Calculated properties

At the SevenNet-0 (machine-learned potential) level, the MgAl5 (010) surface [C2/m] (d_slab = 7.3 Å) shows an E_surf of 0.68 J/m^2.
In experiments on AlCo (Pm-3m), the Debye temperature is 630 K (calorimetric, adiabatic low-temperature calorimetry). At the r²SCAN level, B2 AlCo shows a longitudinal wave speed cL in a polycrystal of 7.787 km/s, a transverse elastic wave velocity in the polycrystal of 4.687 km/s and a θD from elastic constants of 688.6 K.
At the GGA-PBEsol level, SiGe5N8 [R-3m] shows a cell volume per atom of 9.7 Å3/atom.
When PbS (Fm-3m) is measured, the ionisation energy is 5 eV (photoemission threshold). According to LAK, the (001) surface of galena (PbS) [Fm-3m] (d_slab = 11.8 Å) has an ionization potential (IP) of 4.56 eV.